Q: What does LDA+SOC give for ordered AlAs0.5Sb0.5 (space group P3m1, #156) (-1% biaxial strain in the (0001) plane)?
A: The cell volume per atom is 25.1 A^3/atom.

Q: What does PET-MAD-S 1.6 (machine-learned potential) give for ordered In0.6Al0.4P0.6As0.4 (space group Imm2, #44) (-1% biaxial strain in the (001) plane)?
A: The cell volume per atom is 24.3 A^3/atom.

Q: What does MS2 give for TaAu (space group P4/mmm, #123)?
A: The cell volume per atom is 17.0 A^3/atom.

Task: estimate the r2SCAN result for tetragonal SrHfO3.
Answer: cell volume per atom 13.7 A^3/atom

Q: What does PET-OMAD-S (machine-learned potential) give for SrMg2Sb2 (space group I4/mmm)?
A: The cell volume per atom is 28.3 A^3/atom.
Measurements on SrMg2Sb2 (P-3m1) find a volume of 29.96 Å³/atom (diffraction).

Q: What does PET-MAD-S 1.6 (machine-learned potential) give for ordered CdPbSe0.5S1.5 (space group C2, #5)?
A: The cell volume per atom is 24.0 A^3/atom.

Q: What does PBEsol give for AgInGeSe4 (space group I-4) (+1.5% uniaxial strain along [001])?
A: The cell volume per atom is 25.5 A^3/atom.

Task: estimate the PBEsol result for W4Ni3 (space group P6/mmm, #191).
Answer: cell volume per atom 13.3 A^3/atom